Er2Ni3B6 (Cmmm): calculated and measured properties

Volume. Experiment gives 10.46 Å³/atom (diffraction). Calculations give 10.37 Å³/atom with GGA-PBE and 10.25 Å³/atom with r²SCAN.